First-principles data

tetragonal RbPb<sub>2</sub>Br<sub>5</sub> (I4/mcm, No. 140) was studied in rVV10, where its average volume per atom equals 32.5 Å3/atom. Experimentally, it has a volume of 32.05 Å³/atom (diffraction). tiemannite (mercury selenide) was studied in r²SCAN, where its transverse optical phonon frequency at the Γ point equals 115 cm-1. Measurements on it find a zone-centre TO phonon of 130 cm⁻¹ (zinc blende, 298 K, resonance Raman scattering). Within PBE, orthorhombic Tl<sub>2</sub>Cu<sub>2</sub>SnS<sub>4</sub> (Ibam, No. 72) is found to have an average volume per atom of 23.8 Å3/atom. Measurements on it find a volume of 22.58 Å³/atom (175 K, diffraction). Within vdW-DF3-opt2, monoclinic BiVO<sub>2</sub>(SeO<sub>3</sub>)<sub>2</sub> (P2<sub>1</sub>/c, No. 14) is found to have an average volume per atom of 13.7 Å3/atom. When it is measured, the volume is 13.71 Å³/atom (293 K, diffraction). perovskite potassium nickel trifluoride (Pm-3m, No. 221) was studied in r²SCAN+D4, where its spin magnetic moment of Ni equals 1.68 Bohr magnetons. In the lab, it shows an ordered moment of 1.9 μB (perovskite, for Ni, neutron diffraction). half-Heusler yttrium platinum antimonide (geometry: r2SCAN) was studied in HLE17, where its calculated minimum direct band gap equals 0.08 eV. As measured, YPtSb (F-43m) has a band gap of 0.16 eV (high-temperature resistivity). Mo2C (Pbcn) was studied in RPBE, where its formation energy per atom equals -0.12 eV/atom. When it is measured, the formation enthalpy is -52.3 kJ/mol (orthorhombic, 298 K). Within SCAN, chalcopyrite copper indium diselenide (I-42d, No. 122) is found to have a G<sub>iso</sub> of 23.9 GPa, an E (polycrystalline average) of 63.4 GPa, an isotropic Poisson's ratio of 0.329, an elastic stiffness coefficient c<sub>11</sub> of 80.5 GPa, an elastic stiffness coefficient c<sub>12</sub> of 52.1 GPa and an elastic stiffness coefficient c<sub>13</sub> of 52.5 GPa. As measured, CuInSe2 (I-42d) has a shear modulus of 21.81 GPa (polycrystal, 295 K, from pulse-echo speeds of sound), a Young's modulus of 68.8 GPa (chalcopyrite, ultrasound) and a Poisson's ratio of 0.35 (polycrystal, 295 K, from pulse-echo speeds of sound). Within rev-vdW-DF2, CdO (Fm-3m) (remark: the same as without the splitting, since it is a metal in rev-vdW-DF2) is found to have a NAC-corrected ω<sub>max</sub> at Γ of 250 cm-1. As measured, it has a zone-centre LO phonon of 65.5 meV. monoclinic K<sub>2</sub>EuSiSe<sub>5</sub> (P2<sub>1</sub>/c, No. 14) was studied in optB86b-vdW, where its spin magnetic moment of Eu equals 6.75 Bohr magnetons. rock-salt thulium arsenide (Fm-3m, No. 225) was studied in LAK, where its cell length a equals 5.789 Å. In the lab, TmAs (Fm-3m) shows a = 5.711 Å (NaCl type). Within HSE06, orthorhombic zinc monoarsenide is found to have a cell length a of 5.673 Å, a lattice constant b of 7.305 Å and a c of 7.600 Å. Experimentally, it has a = 5.679, b = 7.277, c = 7.559 Å (powder, X-ray diffraction, on the paper's own axes). monoclinic KEuSiS<sub>4</sub> (P2<sub>1</sub>, No. 4) was studied in r²SCAN, where its average volume per atom equals 25.8 Å3/atom. Experimentally, it has a volume of 24.64 Å³/atom (170 K, diffraction). c-boron phosphide was studied in HSEsol, where its θ<sub>D</sub> equals 1105 K. Experiment gives BP (F-43m) a Debye temperature of 985 K. Within r²SCAN+U, rutile manganese(II) fluoride (remark: with HSE06's ε∞) is found to have a NAC-corrected ω<sub>max</sub> at Γ of 495 cm-1. CsSmGeSe4 (P212121) (on the r2SCAN+rVV10 structure) was studied in r²SCANh (remark: 4f levels left out), where its calculated minimum direct band gap equals 2.68 eV. As measured, CsSmGeSe4 (P212121) has a band gap of 2.2 eV. zircon lutetium orthovanadate was studied in vdW-DF-cx, where its formation energy per atom equals -3.08 eV/atom. rutile ruthenium dioxide was studied in MACE-MPA-0 (a learned potential that was trained on PBE), at its own relaxed structure and not DFT's, where its formation energy per atom equals -0.93 eV/atom. In the lab, RuO2 (P42/mnm) shows a formation enthalpy of -72.8 kcal/mol (298 K). A15 Ti<sub>3</sub>Ir was studied in B3LYP, where its cell length a equals 5.035 Å. Experimentally, it has a = 5.009 Å (A15). Within vdW-DF2, Ba2YCu4O8 (Cmmm) is found to have a cell length a of 3.989 Å, a lattice constant b of 28.214 Å and a c of 3.938 Å. Experiment gives Ba2YCu4O8 (Cmmm) a = 3.871, b = 27.231, c = 3.84 Å (295 K, diffraction, on the paper's own axes). marcasite-type RuP2 (Pnnm) (on the r2SCAN structure) was studied in PBE0, where its calculated energy gap equals 1.70 eV. In experiments on it, the optical gap is 0.8 eV (300 K, direct). tetragonal SrMg<sub>3</sub>SiN<sub>4</sub> (I4<sub>1</sub>/a, No. 88) was studied in vdW-DF-cx, where its cell length a equals 11.546 Å and its c equals 13.565 Å. Experiment gives it a = 11.495, c = 13.512 Å (293 K, diffraction). Within r²SCAN+D3, zinc-blende silver iodide is found to have a cell length a of 6.526 Å. Experiment gives it a = 6.486 Å (zincblende, 300 K). tetragonal Be<sub>4</sub>B (tetraberyllium boride) (P4/nmm, No. 129) was studied in PBEsol, where its G<sub>iso</sub> equals 153 GPa, its E (polycrystalline average) equals 337 GPa, its isotropic Poisson's ratio equals 0.100, its elastic stiffness coefficient c<sub>11</sub> equals 378 GPa, its elastic stiffness coefficient c<sub>12</sub> equals -13.5 GPa and its elastic stiffness coefficient c<sub>13</sub> equals 55.3 GPa. Experimentally, it has a shear modulus of 135 GPa (ceramic, contains BeO and BeB2 impurities, some porosity) and a Poisson's ratio of 0.094 (ceramic, 1.5% voids).